1. Sc2SbSe (R-3m): MACE-MPA-0 (machine-learned potential) bulk modulus 65 GPa
2. SrPbTe2 (P4/mmm): DFT (r2SCAN) bulk modulus 38 GPa
3. Co4PtNi4 (I4/mmm): SevenNet-l3i5 (machine-learned potential) bulk modulus 231 GPa
4. NbNi2 (Immm): SOGGA bulk modulus 224 GPa
5. Nb4Ni3Rh (Pmmm): DFT (PBEsol) bulk modulus 218 GPa
6. Hf2ZrTi3Ge2Si (Amm2): MACE-MPA-0 (machine-learned potential) bulk modulus 150 GPa
7. TlBi2 (P6/mmm): DFT (PBEsol) bulk modulus 48 GPa
8. Cr3Te4 (R-3): DFT (r2SCAN) bulk modulus 43 GPa; vs experiment: Cr3Te4 (C2/m): bulk modulus = 43 GPa (powder, synchrotron XRD in diamond anvil cell to 30 GPa)